DFT results

4H-ZnS in P6₃mc, #186 by DFT (PBEsol) -> volume 19.2 Å3/atom; vs measured: volume = 19.81 Å³/atom (4-layer polytype, diffraction)
Ge₈Si₇C in Cm, #8, 2 GPa by GFN1-xTB (tight binding) -> volume 20.9 Å3/atom
spinel MgRh2O4 in Fd-3m by DFT (PBEsol) -> volume 11.1 Å3/atom; vs measured: volume = 11.08 Å³/atom (diffraction)
ZrTiO₄ in P2/c, #13 by DFT (PBEsol) -> volume 12.7 Å3/atom
CuZnAlSb₂ in Pmmm, #47 by PET-MAD-S 1.6 (machine-learned potential) -> volume 21.1 Å3/atom
GaP by DFT (PBE) -> volume 20.8 Å3/atom; vs measured: volume = 20.24 Å³/atom (diffraction)
Pt₂Ge₃ in Pnma, #62, under uniaxial strain of +1.6% in the [001] direction by DFT (r2SCAN) -> volume 17.7 Å3/atom
AlB2-type HfB2 in P6/mmm by DFT (PBE) -> volume 9.9 Å3/atom; vs measured: volume = 9.90 Å³/atom (diffraction)
Li2O in Pn-3m by DFT (LDA) -> volume 11.3 Å3/atom; vs measured: Li2O (Fm-3m): volume = 8.22 Å³/atom (diffraction)
GeHgSTe in P4/mmm, #123 by DFT (r2SCAN) -> volume 24.5 Å3/atom
B2 HfRu in Pm-3m by SevenNet-0 (machine-learned potential) -> volume 17.1 Å3/atom; vs measured: volume = 16.77 Å³/atom (diffraction)
delta2-MoN, biaxially strained by -0.8% in the (101̄0) plane by DFT (PBEsol) -> volume 9.7 Å3/atom; vs measured: unstrained MoN (P63mc): volume = 10.01 Å³/atom (diffraction)
TaGeSi in I4mm, -2% uniaxial strain along [110] by DFT (PBE) -> volume 15.4 Å3/atom
W₃Mo₄ in R3m, #160 by PET-OMAD-S (machine-learned potential) -> volume 15.5 Å3/atom
Ag₂PdSn in Pmm2, #25 by DFT (PBE) -> volume 18.2 Å3/atom
CdZn₃Te₄ in P3m1, #156 by CHGNet 0.3.0 (machine-learned potential) -> volume 31.0 Å3/atom
MnS in P6₃/mmc, #194 by DFT (LDA) -> volume 13.3 Å3/atom; vs measured: MnS (F-43m): volume = 21.95 Å³/atom (diffraction)
KLaRu2O6 in I-42m, +0.75% biaxial strain in the (001) plane by DFT (r2SCAN) -> volume 12.3 Å3/atom
SnSi₃O₈ in Imm2, #44 by rigid-ion Morse (force field) -> volume 9.3 Å3/atom
Pt2Pd2GeSi3 in Pm, +0.5% biaxial strain in the (001) plane by PET-OMAD-S (machine-learned potential) -> volume 15.1 Å3/atom
NaInSnO₄ in Pmc2₁, #26 by DFT (r2SCAN) -> volume 12.5 Å3/atom
GeSi₄C₅ in R3m, #160 by PET-OMAD-S (machine-learned potential) -> volume 10.7 Å3/atom
BaFeF₄ in Cmc2₁, #36, ferromagnetic order by DFT (PBE) -> volume 16.0 Å3/atom; vs measured: BaFeF4 (Cmc21): volume = 15.33 Å³/atom (diffraction)
NaLiSe₂ in P6̄m2, #187 by DFT (PBEsol) -> volume 21.9 Å3/atom
GdCo₂Ge in Pnma, #62 by PBE+U -> volume 16.2 Å3/atom
GaSc5N6 in P-6m2, -1.5% uniaxial strain along [0001] by DFT (PBEsol) -> volume 12.7 Å3/atom
MoSnSe₄ in Imma, #74 by MACE-MPA-0 (machine-learned potential) -> volume 26.0 Å3/atom
TiN, under uniaxial strain of +0.75% in the [110] direction by PET-OMAD-S (machine-learned potential) -> volume 9.3 Å3/atom; vs measured: unstrained TiN (Fm-3m): volume = 9.49 Å³/atom (diffraction)
SrSnNbTiO₆ in F4̄3m, #216, 2.5 GPa by DFT (PBE) -> volume 12.7 Å3/atom
SnSiO₄ in F4̄3m, #216 by PBE+U -> volume 22.8 Å3/atom
KBr in Pm3̄m, #221, 2 GPa by DFT (PBEsol) -> volume 27.9 Å3/atom; vs measured: KBr (Fm-3m) at ambient pressure: volume = 35.69 Å³/atom (diffraction)
BiAlO₃ in I4/mcm, #140 by DFT (r2SCAN) -> volume 10.7 Å3/atom